Q: What does TPSS give for A15 V3Ge (Pm-3n) (+1% uniaxial strain along [111])?
A: The density of states within about 0.2 eV of the Fermi energy is 1.508 states/eV per atom.

When NiFe2 (alloy, Fm-3m) is measured, the bulk modulus is 101.6 GPa (298 K, adiabatic).
Q: What does SevenNet-0 (machine-learned potential) give for NiFe2 (Fm-3m)?
A: The bulk modulus B is 123 GPa.

Task: estimate the MACE-MPA-0 (machine-learned potential) result for zinc-blende gallium antimonide (F-43m) (under biaxial strain of +1.5% in the (001) plane).
Answer: E(ε) − E(0) 2.629 meV per atom and mean in-plane stress σ_∥ (positive = tensile) 0.934 GPa

Task: estimate the DFT (PBEsol) result for PdNiPt2Ge2Si2 (Pm).
Answer: volume 14.8 Å³/atom

Task: estimate the GLLB-SC result for InAlGa2O6 (R3) (under biaxial strain of -3% in the (0001) plane).
Answer: calculated energy band gap 4.95 eV

Q: What does DFT (PBE) give for NiPt3Si4 (Pm)?
A: The formation energy is -0.63 eV per atom.

Q: What does PET-OMAD-S (machine-learned potential) give for InGa2PBi2 (I-4m2) (under biaxial strain of +3% in the (001) plane)?
A: The E(ε) − E(0) is 8.173 meV per atom and the mean in-plane stress σ_∥ (positive = tensile) is 1.470 GPa.

Q: What does rigid-ion Morse (force field) give for rock-salt magnesium oxide (+2% strain applied along the [111] axis)?
A: The E(ε) − E(0) is 3.116 meV per atom and the σ (uniaxial, tension positive) is 5.295 GPa.

Task: estimate the SevenNet-0 (machine-learned potential) result for Ca2ZrSnO6 (P4/mmm).
Answer: formation energy -2.61 eV per atom

Task: estimate the DFT (PBEsol) result for Pb6SSe2Te3 (C2/m) (remark: doubtful).
Answer: harmonic mean of the directional hole effective masses 0.104 m_0

Task: estimate the DFT (PBEsol) result for ScInO3 (R32).
Answer: softest optical mode frequency at q = 0 (negative if unstable) 154.3 cm^-1

Task: estimate the DFT (PBEsol) result for BST50 (BaSrTi2O6) (Pm).
Answer: unit-cell parameter a 3.961 Å, unit-cell parameter b 3.931 Å, lattice constant c 7.913 Å, density 5.617 g cm⁻³, mean nearest-neighbour distance 2.064 Å and ∠(a, c) of the conventional cell 90.14 deg

Task: estimate the DFT (PBEsol) result for TiCrC2 (R-3m) (-0.8% biaxial strain in the (11-20) plane).
Answer: strain perpendicular to the (11-20) plane 0.499 %

Task: estimate the DFT (PBEsol) result for RuWP2Cl2 (P-6m2).
Answer: density of states within about 0.2 eV of the Fermi energy 0.463 states/eV per atom

Task: estimate the DFT (PBE) result for WNb3Si2 (C2).
Answer: mean bond length between the Nb site and its 15 nearest neighbours 3.016 Å

Task: estimate the DFT (PBE) result for Nb3AsP2 (Imm2).
Answer: unit-cell parameter a 3.385 Å, unit-cell parameter b 3.386 Å, lattice constant c 34.64 Å, density 6.953 g cm⁻³, mean nearest-neighbour distance 2.560 Å and shortest bond length from Nb to its first coordination sphere 2.534 Å